Calculated properties

Calculations on C40H32N2O4 (No. 2) with r2SCAN+rVV10 shifted to the HSE06 gap yield a RI at 589 nm (vibration direction 32° from b) of 1.72, a n (λ = 589 nm, E at 41° to a) of 1.78 and a refractive index at 33° from [001] at a wavelength of 589 nm of 1.99.

Calculations on cesium dititanate (No. 12) with r2SCAN shifted to the HSE06 gap yield an index of refraction for b-polarized light (589 nm) of 1.86, a refractive index nearly perpendicular to (100) at a wavelength of 589 nm of 1.91 and a refractive index at 4° from [001] at a wavelength of 589 nm of 1.98.

Calculations on Mg3In2Se6 (No. 146) with r2SCAN+rVV10 shifted to the HSE06 gap yield an index of refraction at 589 nm for light polarized perpendicular to the c-axis of 2.52 and a refractive index at 589 nm for light polarized along c of 2.51.

Calculations on lithium ditellurite (No. 14) with r2SCAN+rVV10 shifted to the HSE06 gap yield a refractive index nearly perpendicular to (100) at a wavelength of 589 nm of 1.94, an index of refraction for b-polarized light (589 nm) of 2.01 and a refractive index at 3° from [001] at a wavelength of 589 nm of 2.15.

Calculations on SrMnO(BO3) (No. 62) with r2SCAN+U shifted to the HSE06 gap yield a na(589 nm) of 1.81, an index of refraction for b-polarized light (589 nm) of 1.97 and a refractive index at 589 nm for light polarized along c of 1.93.

Calculations on Na2TeO4 (Pbcn) with r2SCAN shifted to the HSE06 gap yield a na(589 nm) of 1.71, an index of refraction for b-polarized light (589 nm) of 1.77 and a refractive index at 589 nm for light polarized along c of 1.80.

With r2SCAN+rVV10 shifted to the HSE06 gap, we obtain for CsK3Na2Bi2 (No. 156) an index of refraction at 589 nm for light polarized perpendicular to the c-axis of 3.19 and a refractive index at 589 nm for light polarized along c of 3.06.

Calculations on C12H10N4O2 (No. 14) with r2SCAN+rVV10 shifted to the HSE06 gap yield a n (λ = 589 nm, E at 9° to a) of 1.71, a n (λ = 589 nm, E nearly ⊥ ab) of 1.98 and an index of refraction for b-polarized light (589 nm) of 2.11.

Calculations on Ag3Sb3O6(PO4)2 (No. 14) with r2SCAN shifted to the HSE06 gap yield a n (λ = 589 nm, E at 4° to a) of 1.88, an index of refraction for b-polarized light (589 nm) of 1.91 and a n (λ = 589 nm, E nearly ⊥ ab) of 1.92.

With r2SCAN+rVV10 shifted to the HSE06 gap, we obtain for ScUSe4 (No. 10) a na(589 nm) of 2.81, an index of refraction for b-polarized light (589 nm) of 3.40 and a refractive index at 589 nm for light polarized along c of 3.84.

Calculations on NaCa2InCl8 (No. 10) with r2SCAN+rVV10 shifted to the HSE06 gap yield a refractive index at 33° from [001] at a wavelength of 589 nm of 1.73, a n (λ = 589 nm, E at 32° to a) of 1.74 and an index of refraction for b-polarized light (589 nm) of 1.76.

With r2SCAN shifted to the HSE06 gap, we obtain for Rb2CuAuF6 (No. 139) an index of refraction at 589 nm for light polarized perpendicular to the c-axis of 2.41 and a refractive index at 589 nm for light polarized along c of 1.68.

Calculations on Sr2MnUO6 (No. 14) with r2SCAN+U shifted to the HSE06 gap yield a refractive index at 4° from [001] at a wavelength of 589 nm of 2.16, an index of refraction for b-polarized light (589 nm) of 2.17 and a refractive index nearly perpendicular to (100) at a wavelength of 589 nm of 2.18.

Calculations on BaScSe3 (No. 12) with r2SCAN+rVV10 shifted to the HSE06 gap yield a n (λ = 589 nm, E at 6° to a) of 2.68, an index of refraction for b-polarized light (589 nm) of 2.70 and a n (λ = 589 nm, E nearly ⊥ ab) of 3.38.

With r2SCAN shifted to the HSE06 gap, we obtain for SrMnN2 (No. 14) a refractive index at 4° from [001] at a wavelength of 589 nm of 1.79, a refractive index nearly perpendicular to (100) at a wavelength of 589 nm of 2.67 and an index of refraction for b-polarized light (589 nm) of 3.38.

With r2SCAN+rVV10 shifted to the HSE06 gap, we obtain for C30H34O2 (No. 2) a refractive index at 29° from [001] at a wavelength of 589 nm of 1.65, a n (λ = 589 nm, E at 36° to a) of 1.83 and a RI at 589 nm (vibration direction 56° from b) of 1.93.

Calculations on ZnZr(SO4)3 (R3c) with r2SCAN shifted to the HSE06 gap yield an index of refraction at 589 nm for light polarized perpendicular to the c-axis of 1.64 and a refractive index at 589 nm for light polarized along c of 1.63.

Calculations on trichlorosulfonium tetrachloroaluminate (No. 7) with r2SCAN+rVV10 shifted to the HSE06 gap yield a n (λ = 589 nm, E at 51° to a) of 1.83, a refractive index at 38° from [001] at a wavelength of 589 nm of 1.93 and an index of refraction for b-polarized light (589 nm) of 1.95.

Calculations on 2H-WSe2 (P63/mmc) with r2SCAN+rVV10 shifted to the HSE06 gap yield an index of refraction at 589 nm for light polarized perpendicular to the c-axis of 4.75 and a refractive index at 589 nm for light polarized along c of 3.23. When it is measured, the refractive index is 3.99 (at 1550 nm, in the basal plane, spectroscopic ellipsometry) and the refractive index is 4.5.

With r2SCAN shifted to the HSE06 gap, we obtain for RbBi3O4I2 (No. 38) a na(589 nm) of 2.51, an index of refraction for b-polarized light (589 nm) of 2.52 and a refractive index at 589 nm for light polarized along c of 2.31.

Calculations on Ba2SrMoO6 (No. 87) with r2SCAN shifted to the HSE06 gap yield an index of refraction at 589 nm for light polarized perpendicular to the c-axis of 2.19 and a refractive index at 589 nm for light polarized along c of 2.20.

With r2SCAN+rVV10 shifted to the HSE06 gap, we obtain for C22H18CuLu2N2O18 (No. 2) a refractive index at 36° from [001] at a wavelength of 589 nm of 1.60, a RI at 589 nm (vibration direction 24° from b) of 1.74 and a n (λ = 589 nm, E at 54° to a) of 1.79.

Calculations on C9H20Cl2O4Ti (No. 2) with r2SCAN+rVV10 shifted to the HSE06 gap yield a refractive index nearly perpendicular to (100) at a wavelength of 589 nm of 1.66, a RI at 589 nm (vibration direction 38° from b) of 1.68 and a refractive index at 20° from [001] at a wavelength of 589 nm of 1.74.

Calculations on C12H11CuIN3S2 (No. 2) with r2SCAN+rVV10 shifted to the HSE06 gap yield a n (λ = 589 nm, E at 13° to a) of 1.83, a refractive index at 26° from [001] at a wavelength of 589 nm of 1.94 and a RI at 589 nm (vibration direction 25° from b) of 2.03.

With r2SCAN+rVV10 shifted to the HSE06 gap, we obtain for C7H16N6O3 (No. 2) a n (λ = 589 nm, E at 28° to a) of 1.51, a refractive index at 56° from [001] at a wavelength of 589 nm of 1.80 and a RI at 589 nm (vibration direction 28° from b) of 1.96.

Calculations on KSbPo2 (No. 15) with r2SCAN shifted to the HSE06 gap+SOC yield a refractive index at 16° from [001] at a wavelength of 589 nm of 3.33, an index of refraction for b-polarized light (589 nm) of 2.83 and a n (λ = 589 nm, E at 14° to a) of 3.49.

With r2SCAN+rVV10 shifted to the HSE06 gap, we obtain for CH6N2 (No. 14) a refractive index at 8° from [001] at a wavelength of 589 nm of 1.57, an index of refraction for b-polarized light (589 nm) of 1.58 and a refractive index nearly perpendicular to (100) at a wavelength of 589 nm of 1.59.

With r2SCAN+rVV10 shifted to the HSE06 gap, we obtain for Ba3Ta2S8 (No. 10) an index of refraction for b-polarized light (589 nm) of 3.30, a refractive index at 21° from [001] at a wavelength of 589 nm of 3.31 and a n (λ = 589 nm, E at 40° to a) of 3.40.

Calculations on sodium tetrathiotantalate (No. 43) with r2SCAN shifted to the HSE06 gap yield a na(589 nm) of 2.23, an index of refraction for b-polarized light (589 nm) of 2.21 and a refractive index at 589 nm for light polarized along c of 2.24.

With r2SCAN+rVV10 shifted to the HSE06 gap, we obtain for BaTm2Se4 (No. 62) a na(589 nm) of 2.61, an index of refraction for b-polarized light (589 nm) of 2.68 and a refractive index at 589 nm for light polarized along c of 2.66.

With r2SCAN+rVV10 shifted to the HSE06 gap, we obtain for Rb3Sc3NpS8 (No. 166) an index of refraction at 589 nm for light polarized perpendicular to the c-axis of 2.27 and a refractive index at 589 nm for light polarized along c of 2.09.

Calculations on BaCaFeN2 (No. 12) with r2SCAN shifted to the HSE06 gap yield a n (λ = 589 nm, E at 3° to a) of 2.86, an index of refraction for b-polarized light (589 nm) of 3.33 and a n (λ = 589 nm, E nearly ⊥ ab) of 3.84.